magnesium cadmium oxide (MgCdO2) (space group P4/mmm, #123) was studied in DFT (PBEsol), where its volume equals 12 Å3/atom.

LiZnN (space group F-43m) (at 5 GPa) was studied in DFT (LDA), where its volume equals 9 Å3/atom. Experiment gives LiZnN (F-43m) at ambient pressure a volume of 9.67 Å³/atom (diffraction).

indium(I) iodide (space group Cmcm, #63) (at 3 GPa) was studied in PET-OMAD-S (machine-learned potential), where its volume equals 31 Å3/atom. Measurements on InI (Cmcm) at ambient pressure find a volume of 37.20 Å³/atom (diffraction).

Within DFT (PBEsol), indium gallium nitride (InGaN2) (space group R3m, #160) (+1.2% uniaxial strain along [0001]) is found to have a volume of 13 Å3/atom.

hexagonal NiSe (space group P63/mmc) was studied in DFT (PBEsol), where its volume equals 15 Å3/atom. As measured, it has a volume of 15.51 Å³/atom (diffraction).

zinc-blende boron phosphide (space group F-43m, #216) (-2.4% biaxial strain in the (001) plane) was studied in PBEsol+D3(BJ), where its volume equals 11 Å3/atom. In experiments on unstrained BP (F-43m), the volume is 11.68 Å³/atom (diffraction).

yttrium thallium selenide (YTlSe2) (space group R-3m, #166) was studied in DFT (LDA), where its volume equals 27 Å3/atom.

cadmium chloride (space group R-3m, #166) was studied in vdW-DF-cx, where its volume equals 25 Å3/atom. As measured, it has a volume of 24.94 Å³/atom (diffraction).

Within DFT (LDA), scandium aluminum arsenide (ScAlAs2) (space group P3m1, #156) is found to have a volume of 25 Å3/atom.

cubic Laves phase LuAl2 (space group Fd-3m, #227) was studied in DFT (LDA), where its volume equals 18 Å3/atom.

TiNbAlC (space group P-6m2) was studied in DFT (LDA), where its volume equals 14 Å3/atom.

ScAlN2 (space group P3m1) was studied in DFT (PBEsol), where its volume equals 12 Å3/atom.

hexagonal zinc telluride (space group P6_3mc, #186) (at 4.5 GPa) was studied in DFT (LDA), where its volume equals 25 Å3/atom. When ZnTe (P63mc) at ambient pressure is measured, the volume is 27.59 Å³/atom (diffraction).

Within DFT (PBEsol), sodium lithium selenide (Na7LiSe4) (space group P-43m, #215) is found to have a volume of 25 Å3/atom.

stishovite (silica) was studied in DFT (r2SCAN), where its volume equals 8 Å3/atom. Experimentally, SiO2 (P42/mnm) has a volume of 7.77 Å³/atom (diffraction).

Within PET-OMAD-S (machine-learned potential), Zn2SSe (space group P-4m2, #115) is found to have a volume of 21 Å3/atom.

Within DFT (PBEsol), alpha-magnesium is found to have a volume of 22 Å3/atom. Experiment gives Mg (P63/mmc) a volume of 23.79 Å³/atom (diffraction).

Within EAM (force field), the Ti-Al compound TiAl2 (space group Cmcm, #63) (remark: doubtful: it relaxed to a cell whose proportions differ from the given one's by over 8%) is found to have a volume of 17 Å3/atom. When TiAl2 (Cmmm) is measured, the volume is 16.09 Å³/atom (diffraction).

VNbCB (space group P3m1) was studied in DFT (r2SCAN), where its volume equals 10 Å3/atom.

Within DFT (r2SCAN), α-tungsten carbide is found to have a volume of 10 Å3/atom. In the lab, it shows a volume of 10.38 Å³/atom (diffraction).

zirconium nickel silicide (ZrNi2Si2) (space group I4/mmm, #139) was studied in DFT (LDA), where its volume equals 13 Å3/atom. In experiments on ZrNi2Si2 (I4/mmm), the volume is 13.61 Å³/atom (diffraction).

wurtzite SiGe (space group P6_3mc, #186) (-1.6% biaxial strain in the (0001) plane) was studied in Tersoff (force field), where its volume equals 21 Å3/atom.

Within DFT (LDA), the Au-Ag compound AuAg (space group P4/mmm, #123) is found to have a volume of 16 Å3/atom.

rock-salt calcium telluride (space group Fm-3m, #225) (at 4 GPa) was studied in r2SCAN+D3(BJ), where its volume equals 29 Å3/atom. When CaTe (Fm-3m) at ambient pressure is measured, the volume is 31.93 Å³/atom (diffraction).

the Mo-Ag compound Mo3Ag (space group P4/mmm, #123) was studied in DFT (PBE), where its volume equals 16 Å3/atom.

α-diplatinum silicide (at 2.5 GPa) was studied in PET-MAD-S 1.6 (machine-learned potential) (remark: doubtful), where its volume equals 15 Å3/atom. In experiments on Pt2Si (I4/mmm) at ambient pressure, the volume is 15.49 Å³/atom (diffraction).

Within GFN1-xTB (tight binding), platinum (+4.5% uniaxial strain along [110]) is found to have a volume of 17 Å3/atom. As measured, unstrained Pt (Fm-3m) has a volume of 15.08 Å³/atom (diffraction).

Within DFT (PBEsol), matlockite-type BaFCl (space group P4/nmm) (at 6 GPa) is found to have a volume of 21 Å3/atom. Experiment gives BaFCl (P4/nmm) at ambient pressure a volume of 23.25 Å³/atom (diffraction).

Within vdW-DF-cx, tantalum tungsten carbide (TaWC) (space group P3m1, #156) is found to have a volume of 13 Å3/atom.

rock-salt PbSe (space group Fm-3m) was studied in PET-MAD-S 1.6 (machine-learned potential), where its volume equals 30 Å3/atom. Measurements on it find a volume of 28.45 Å³/atom (120 K, diffraction).

B2 ScAg (+2% uniaxial strain along [001]) was studied in DFT (PBE), where its volume equals 20 Å3/atom. Experiment gives unstrained ScAg (Pm-3m) a volume of 19.86 Å³/atom (diffraction).

Within PET-OMAD-S (machine-learned potential), β-nickel monoaluminide (at 5 GPa) is found to have a volume of 11 Å3/atom. In the lab, NiAl (Pm-3m) at ambient pressure shows a volume of 11.96 Å³/atom (diffraction).